Simulation summary

| Compound | Symmetry | Case | observed | Theory | Calculated band gap [eV] |
|---|---|---|---|---|---|
| (11-20)-oriented ordered Cd$_{0.5}$Zn$_{0.5}$Te surface | P3m1, #156 | 4.5 Å film | - | HSE06@PBE | 3.11 |
| alpha-wolfram | - | - | band gap 0 eV (a metal, no gap) | PBEsol | 0.00 |
| BiNbO4 | Pmn21 | - | BiNbO4 (phase not stated): band gap 2.6 eV | LDA | 2.12 |
| ordered BiSbSe$_{0.5}$S$_{2.5}$ | - | freestanding sheet | - | PBE | 0.78 |